{"compound": "Au (gold)", "system": "(111)-oriented film, thickness ≈ 12 Å, Fe substituted for the outermost Au", "method": "DFT-PBE", "net magnetic moment [μB per atom]": 1.2}
{"compound": "Ni2CoFe3 (110)", "space_group": "Pmmm", "system": "6.2 Å thick", "method": "DFT-PBE", "net magnetic moment [μB per atom]": 1.9}
{"compound": "TiAu2", "space_group": "I4/mmm", "method": "PW91", "net magnetic moment [μB per atom]": 0.1}
{"compound": "tetragonal iron monotelluride", "space_group": "P4/nmm", "method": "DFT-PBEsol", "net magnetic moment [μB per atom]": 1.0}
{"compound": "L10 FeNi (110)", "space_group": "P4/mmm", "system": "8.9 Å thick", "method": "DFT-PBE", "net magnetic moment [μB per atom]": 1.7}
{"compound": "NiFe4", "space_group": "I4/m", "observed": "Fe0.8Ni0.2 (alloy): saturation moment per atom 2.22 μB", "method": "DFT (r2SCAN)", "net magnetic moment [μB per atom]": 2.3}
{"compound": "NiPdMn2 (110)", "space_group": "P4/mmm", "system": "4.1 Å thick", "method": "DFT-PBEsol", "net magnetic moment [μB per atom]": 2.2}
{"compound": "hexagonal vanadium disilicide (0001)", "system": "8.5 Å thick", "method": "DFT-PBEsol", "net magnetic moment [μB per atom]": 0.2}
{"compound": "MnLaSi", "space_group": "P4/nmm", "observed": "saturation moment per atom 0.08 μB (PbFCl type)", "method": "DFT-PBEsol", "net magnetic moment [μB per atom]": 0.6}
{"compound": "SbTiO3", "space_group": "R3m", "method": "DFT-PBEsol", "net magnetic moment [μB per atom]": 0.2}
{"compound": "IrCo2Ni", "system": "(100) film, about 10 Å thick ({100} on the underlying tetragonal axes), with Pt for the outermost Co", "method": "DFT-PBE", "net magnetic moment [μB per atom]": 1.0}
{"compound": "MnAlGe (manganese aluminum germanide)", "system": "(100)-oriented film, thickness ≈ 8 Å, Cr substituted for the outermost Mn", "method": "DFT (r2SCAN)", "net magnetic moment [μB per atom]": 0.9}
{"compound": "FeO (ferrous oxide)", "space_group": "P42/mmc", "system": "(101) surface, 4.9 Å thick", "method": "LDA+U", "remark": "not the ground state", "net magnetic moment [μB per atom]": 2.0}
{"compound": "CoLiF4 (010)", "space_group": "P21/c", "system": "7.2 Å thick", "method": "r2SCAN+rVV10", "remark": "not the ground state", "net magnetic moment [μB per atom]": 0.6}
{"compound": "W2CuLi2O8", "space_group": "P-1", "method": "DFT-PBE", "net magnetic moment [μB per atom]": 0.1}
{"compound": "FeNiTlS2", "space_group": "I-4m2", "system": "(100) surface, 5.5 Å film", "method": "DFT-PBE", "remark": "not the ground state", "net magnetic moment [μB per atom]": 0.1}
{"compound": "MnCoPdNi", "space_group": "Pmm2", "method": "DFT-PBEsol", "net magnetic moment [μB per atom]": 1.5}
{"compound": "NaCl-type cerium monotelluride (001)", "system": "6.2 Å thick", "method": "RPBE", "net magnetic moment [μB per atom]": 0.6}
{"compound": "GaTi2", "system": "(10-10)-oriented film, thickness ≈ 8 Å, Sn substituted for the outermost Ga", "method": "DFT (r2SCAN)", "remark": "doubtful", "net magnetic moment [μB per atom]": 0.3}
{"compound": "MnCdSe2 (11-20)", "space_group": "R3m", "system": "4.3 Å thick", "method": "DFT-PBE", "net magnetic moment [μB per atom]": 1.2}
{"compound": "Fe2Co2Ni", "space_group": "Imm2", "method": "DFT-PBEsol", "net magnetic moment [μB per atom]": 1.8}
{"compound": "FeScCl6", "space_group": "R3", "method": "rev-vdW-DF2", "net magnetic moment [μB per atom]": 0.6}
{"compound": "MnFeSeTe", "space_group": "Pmm2", "system": "sheet, 1 layer", "method": "DFT (LDA)", "net magnetic moment [μB per atom]": 0.9}
{"compound": "L12 Fe3Pt", "space_group": "Pm-3m", "system": "(111) surface, 6.5 Å film", "method": "DFT-PBE", "net magnetic moment [μB per atom]": 2.3}
{"compound": "ThCr2Si2-type SrCo2P2", "space_group": "I4/mmm", "method": "DFT-PBEsol", "net magnetic moment [μB per atom]": 0.1}
{"compound": "Pt2GeSi", "system": "(001)-oriented film, around 7 Å in thickness, indices relative to the ordered structure's axes, outermost Ge exchanged for V", "method": "AM05", "net magnetic moment [μB per atom]": 0.3}
{"compound": "TiVO4", "space_group": "I-4m2", "system": "(100) surface, 7.5 Å film", "method": "DFT (r2SCAN)", "net magnetic moment [μB per atom]": 0.2}
{"compound": "SrRuO3 (monostrontium ruthenate)", "space_group": "I4/mcm", "observed": "SrRuO3 (orthorhombic perovskite, Pnma): saturation moment per atom 0.32 μB (single crystal, magnetization)", "method": "DFT (r2SCAN)", "net magnetic moment [μB per atom]": 0.4}
{"compound": "BiSbMnFeO6", "space_group": "R3", "method": "DFT-PBEsol", "net magnetic moment [μB per atom]": 0.7}
{"compound": "CoS2", "space_group": "Pa-3", "system": "(001) surface, 5.4 Å film", "method": "DFT-PBEsol", "net magnetic moment [μB per atom]": 0.3}
{"compound": "CsCl-type cobalt monosilicide (110)", "space_group": "Pm-3m", "system": "9.7 Å thick", "method": "vdW-DF", "net magnetic moment [μB per atom]": 0.2}
{"compound": "L12 MnNi3 (111)", "system": "6.1 Å thick", "method": "DFT-PBE", "net magnetic moment [μB per atom]": 1.3}